rVV10 predicts that LuOI [#129] has a volume per atom of 23.2 Å3/atom. In experiments on it, the volume is 22.80 Å³/atom (293 K, diffraction).
r2SCAN gives HgPbSeTe [#160] (remark: without LO-TO splitting) a highest phonon wavenumber at q = 0 (without LO–TO splitting) of 143 1/cm.
optPBE-vdW gives Sn2GeS6 [#148] a reciprocal of the direction-averaged inverse hole effective mass of 1.589 m₀.
optB88-vdW predicts that Ti2NbN3 [Immm] (-2% biaxial strain in the (010) plane) has a density of electronic states g(E) within roughly 0.2 eV on either side of the Fermi level of 0.435 states/eV per atom, an elastic strain energy of 18.96 meV per atom and a half-trace of the in-plane stress tensor (compression negative) of -15.81 GPa.
MACE-MPA-0 (machine-learned potential) predicts that Sr2Cu2ZnO2S2 [I4/mmm] has a volume per atom of 16.4 Å3/atom.
PBEsol gives BaLaPd2P2 [P-3m1] a density of electronic states g(E) within roughly 0.2 eV on either side of the Fermi level of 0.261 states/eV per atom.
HSE06 gives L10 TiIr ([001] axis strained uniaxially by -1.6%) a volume per atom of 14.7 Å3/atom. As measured, unstrained TiIr (P4/mmm) has a volume of 14.74 Å³/atom (diffraction).
PBEsol gives β-SnS [Cmcm] a volume per atom of 23.0 Å3/atom. As measured, SnS (Pnma) has a volume of 24.54 Å³/atom (diffraction).
PET-MAD-S 1.6 (machine-learned potential) predicts that PbHgS2 [I-42d] has an elastic tensor component C11 of 100.3 GPa, an elastic tensor component C12 of 60.29 GPa, an elastic tensor component C13 of 33.54 GPa, an elastic tensor component C33 of 25.03 GPa and an elastic tensor component C44 of 6.26 GPa.
PBEsol predicts that NiRhPdGa [#216] (biaxially strained by -2% in the (001) plane) has an orbital moment m_orb of the most strongly magnetic element of 0.078 μB, an elastic strain energy of 2.369 meV per atom and a half-trace of the in-plane stress tensor (compression negative) of -1.076 GPa.
PBEsol gives La4In5Te13 [#55] a bulk modulus B of 48 GPa.
LDA predicts that Ge2S3Te [#156] has a density of electronic states g(E) within roughly 0.2 eV on either side of the Fermi level of 0.365 states/eV per atom.
HSE06+D3(BJ) predicts that Pt5SSe4Te5 [P3m1] (-0.5% biaxial strain in the (0001) plane) has a calculated VBM–CBM gap of 0.00 eV.
PET-OMAD-S (machine-learned potential) gives Al7PAs2Sb4 [#160] a volume per atom of 25.9 Å3/atom.
HSE06 gives Sr3SiO [#221] (in the unit cell of Ca3SiO) a calculated VBM–CBM gap of 0.00 eV. Experiment gives Sr3SiO (Pnma) an optical gap of 0.84 eV (from a Tauc plot for a direct gap, at room temperature, by diffuse reflectance, on a pressed powder).
TASK predicts that Ba2LaRuO6 [#148] (uniaxial [1-100] strain of +1.6%, laterally clamped) has a maximum local spin moment of 2.184 μB. When unstrained Ba2LaRuO6 (P-1) is measured, the ordered moment is 1.96 μB (powder, for Ru, neutron diffraction).
r²SCAN+D3(BJ) predicts that V3Te4Se2 [#156] has a formation energy per atom of -0.50 eV atom⁻¹.
r2SCAN predicts that Tl2AgSb [#38] (remark: doubtful) has an average Fermi velocity of 7.733 10⁵ m/s.
PET-OMat-S (machine-learned potential) gives WIr2 [C2/m] a formation energy per atom of -0.24 eV atom⁻¹.
MACE-MPA-0 (machine-learned potential) predicts that NaSrGeNbO6 [F-43m] (remark: without LO-TO splitting) has a highest phonon wavenumber at q = 0 (without LO–TO splitting) of 811 1/cm.
PET-OMAD-S (machine-learned potential) predicts that Ag2SiS2Se [#44] has a volume per atom of 21.8 Å3/atom.
PBEsol gives Ba2AgAu4Sb3 [#115] a volume per atom of 25.1 Å3/atom.
PET-OMat-S (machine-learned potential) gives TaTi3P2 [#107] (remark: without LO-TO splitting) a highest phonon wavenumber at q = 0 (without LO–TO splitting) of 408 1/cm.
PBEsol+DMFT predicts that MnZnGa4O8 [#216] (biaxially strained by +1% in the (111) plane) has a largest screened d-shell local moment in the paramagnetic phase of 4.837 μB and a max. instantaneous d moment of 4.853 μB.